Calculated properties

According to revPBE+D3, Rh1 Ti1 (P4/mmm) has a longitudinal speed of sound of 5.82 km/s, a transverse speed of sound of 2.66 km/s and a Debye temperature of 369 K. In the lab, Rh1 Ti1 (phase not stated) shows a Debye temperature of 383 K (calorimetric).
At the DFT (PBEsol) level, Ni2 Si1 (Pnma) shows a lattice constant a of 4.923 Å, a lattice constant b of 3.703 Å and a lattice constant c of 7.004 Å. In the lab, it shows a = 5.007 Å (powder XRD at room temperature, on the paper's own axes).
According to revPBE, InSb-I (remark: without LO-TO splitting) has a top optical phonon of 160 cm⁻¹. When it is measured, the highest zone-centre phonon is 180 cm⁻¹ (zinc blende, Raman spectroscopy).
According to HSE06+D3, hauerite (MnS2) (Pa-3) (remark: D3 may have made this false; in its own antiferromagnetic order) has a net moment of 0.00 μB per atom.